[PBE+rVV10L] WSSe (R3m): mean electron mass = 0.51 m_e
[DFT-LDA] titanium dioxide (C222_1), neutral oxygen vacancy (VO) (site 1 of 3), oxygen-rich, 36 atoms/cell: defect formation energy = 6.38 eV
[HSE06@PBE] α-quartz SiO2 (P3221), (0001) surface, 9.1 Å film: ionization energy = 9.73 eV; vs experimental value: SiO2 (amorphous): ionisation energy 9.4 eV
[DFT (PBEsol)] In3Ga3As4Sb2 (P3m1), tellurium on the antimony site (TeSb) (next to 4 Ga), 1 out of 6 (remark: doubtful): substitution energy = 0.14 eV
[r2SCAN+D3(BJ)] 2H delafossite copper indium oxide(11-20) surface, 5.0 Å thick layer: ionization energy = 4.58 eV
[PBE+D3(BJ)] NbSnS2Se2 (Cm), sheet, layer count 2: cleavage energy = 0.45 J/m2
[DFT (PBEsol)] ordered In0.25Al0.75N(11-20) surface (P3m1), 6.4 Å thick layer: ionization energy = 5.50 eV
[DFT (PBEsol)] damiaoite (PtIn2), (110) face, 11.3 Å thick layer: mean distance to the nearest neighbour = 2.733 Å, distance between the film's outermost nuclei = 9.066 Å, shortest distance between two atoms = 2.704 Å
[DFT (PBE)] MoP (P-6m2), (11-20) surface, 8.1 Å film: mean distance to the nearest neighbour = 2.419 Å, distance between the film's outermost nuclei = 6.750 Å, shortest distance between two atoms = 2.387 Å
[SevenNet-l3i5 (machine-learned potential)] ordered Hf0.5Zr0.5O2 (I-4m2): volume = 14.5 Å³/atom
[PBE0] Cd2PCl (R3m), neutral Cl-on-P antisite, 28-atom cell: calculated widest gap near the Fermi level = 2.130 eV, calculated gap between filled and empty levels = 2.130 eV
[PBEsol+U] corundum vanadium sesquioxide(0001) surface, 9.5 Å thick layer: net moment = 0.80 μB/atom
[HSE06@PBE] GaAl5N6 (P31m), (10-10) surface, 14.1 Å film: electron affinity = 2.61 eV
[DFT (PBEsol)] TlInBi2(100) surface (Pmma), 7.2 Å thick layer: mean distance to the nearest neighbour = 3.355 Å, distance between the film's outermost nuclei = 5.118 Å, shortest distance between two atoms = 3.264 Å
[DFT (PBE)] antimony telluride, neutral tellurium vacancy (VTe) (6-fold site) in a sheet, biaxial ε∥ = -2%, cell size 45 atoms, Sb-rich chemical potentials: defect formation energy = 1.32 eV
[PW91] LaRu2P2 (I4/mmm): calculated band gap = 0.00 eV; vs experimental value: band gap 0 eV (a metal, no gap)
[AM05] Cd2ZnTe3 (P3m1), Li substituting for Zn, 1 in 4: substitution energy = -0.42 eV
[DFT (r2SCAN)] alpha-quartz BeF2 (P3121): lattice constant c = 5.135 Å; vs experimental value: a = 4.75, c = 5.188 Å (quartz type)
[DFT (PBE)] rock-salt tin antimonide(001) surface, 15.5 Å thick layer (remark: doubtful): density of states within about 0.2 eV of the Fermi level = 0.549 states/eV per atom
[PBE+D3(BJ)] ordered MgCl1.5Br0.5(11-20) surface (P-6m2), 10.8 Å thick layer: electron affinity = 3.58 eV
[DFT (PBEsol)] TiAl2, (010) film, about 12 Å thick, with Ir for the outermost Al: mean distance to the nearest neighbour = 2.667 Å, height between the outermost atoms = 10.19 Å, distance from a replaced site to the nearest atom of the rest of the film = 2.558 Å
[DFT (PBEsol)] InGa2As3 (P3m1), neutral gallium vacancy (VGa) (site 1 of 4), 36-atom supercell, referenced to the pure elements (remark: doubtful: it includes the strain energy of another functional's geometry): defect formation energy = 3.33 eV
[DFT (r2SCAN)] iridium monosilicide(001) surface (P2_13), 4.7 Å thick layer: ionization energy = 4.85 eV
[DFT (PBE)] GaAlN2 (Pmn21), (100) surface, 9.5 Å film: surface energy = 1.90 J/m2
[DFT (PBEsol)] ordered Sn0.5Ge0.5O2 (P2_1/c) (remark: doubtful: it includes the strain energy of another functional's geometry): energy of formation = -1.58 eV/atom
[DFT-LDA] ordered Ge0.5Si0.5O2(110) surface (C222_1), 15.2 Å thick layer: surface energy = 1.27 J/m2
[PBE+D3] CaCO(100) surface (I4mm), 7.2 Å thick layer (remark: doubtful: it includes the strain energy of another functional's geometry): surface energy = 0.61 J/m2
[HSE06@PBE] InGaS3 (R32): calculated band gap = 0.98 eV; vs experimental value: InGaS3 (P61): band gap 2.73 eV (imaging spectroscopic ellipsometry)
[DFT (PBE)] lonsdaleite (carbon): lattice constant a = 2.509 Å, lattice constant c = 4.176 Å, density = 3.504 g/cm³, mean distance to the nearest neighbour = 1.540 Å, shortest distance between two atoms other than H = 1.540 Å; vs experimental value: a = 2.518, c = 4.178 Å (polycrystal, XRD); C (lonsdaleite (hexagonal diamond), P63/mmc): density 3.51 g/cm³ (calculated density)
[DFT (PBEsol)] CoAuSi2(010) surface (Pmn2_1), 5.5 Å thick layer: work function = 5.07 eV
[HSEsol] Lu4MgHgS8 (F-43m) (remark: doubtful: it includes the strain energy of another functional's geometry): energy of mixing from Lu2HgS4 and Lu2MgS4 in the Fd-3m structure = 0.404 meV/atom
[hybrid DFT (HSE06)] Sb4SSe2Te3 (Cm): calculated band gap = 0.36 eV